Computed values

## niobium-doped WS₂ with a dopant concentration of 10^20.4 cm⁻³, grown at 700 °C and anion share 1
VASP (PBEsol) results
remark: an upper limit
log₁₀ of the concentration of compensating charges in cm⁻³: 12

## PrRbSe₂ (R-3m)
the Hubbard-I limit (on PBEsol, with multiplets scaled to measurement) results
valence state of the f-block ion (Hubbard-I limit): 3
valence-band-to-f charge-transfer energy in the Hubbard-I approximation: 3.6 eV

## (11-20)-oriented NiAs-type nickel polonide surface, alternative termination, non-spin-polarized
r²SCAN+rVV10 results
surface energy: 0.8 J/m^2

## SiHF₂(NR₂) with R = C(C)(C)C at 200 °C
B3LYP-D3(BJ) results
energy at the saddle point on the oxide surface: 0.16 eV
reaction energy ΔE on oxide: -1.10 eV

## Pd₉B (P-31m)
PBEsol results
volume: 14 Å3/atom

## RhAl3 (P63/mmc)
r2SCAN results
volume: 15 Å3/atom

## Ru₃Dy₂Ge₅ (P4/mnc), H interstitial defect (Hᵢ)
r2SCAN results
remark: 4f moments left out
binding energy for single-H insertion: -0.20 eV
volume occupied by a single inserted H atom: 4.3 Å³
change in the cell's net magnetic moment due to a single hydrogen interstitial: 0.00 μ_B

## ordered Ga₀.₂₅Al₀.₇₅As (P3m1)
HSE06+D3 results
E_f: -0.5 eV/atom

## (11-20)-oriented Al₄Co₂Ca₃Si₇ surface (P-3m1), spin-restricted
r2SCAN results
surface energy: 1.1 J/m^2

## Zr₅Hg₂N₄ (R-3m)
r2SCAN results
weighted surface energy γ̄ (Wulff shape): 1.08 J/m^2
dominant facet family's share of the equilibrium crystal shape (ECS) area: 63 %
Wulff shape flatness: 1.7
elongation of the equilibrium crystal shape: 1
Wulff crystal sphericity: 0.81
formation energy of a 5 nm nanoparticle: -1.304 eV/atom

## ThTe2 (P63/m), (21-30) surface
r²SCAN+rVV10 results
surface energy: 0.5 J/m^2

## InAs at +1.25% strain
VASP (HSE06, coarse mesh) results
direct hole Auger coefficient Cp (log10): -27.39 cm⁶/s
valley offset ΔE from Γ to the lower of X and L: 1.19 eV

## SiO₂(0.4 nm)/HfO₂(1.8 nm)/TiN heterostructure whose capping and oxygen planes respectively contain 1 Al and 3 N atoms
VASP (PBE) results
gate voltage at threshold: -0.163 V
common logarithm of the gate leakage current per unit area: -0.263 A/cm²
effective work function of the gate electrode (Φm,eff): 4.03 eV

## (001)-oriented PtTa₂ surface (P4/nmm)
r2SCAN results
workfunction: 4.9 eV

## In₂Au₂Pt (P-3m1)
r²SCAN+rVV10 results
E_f: -0.2 eV/atom

## CuThGe (P6₃/mmc)
r2SCAN results
E_f: -0.7 eV/atom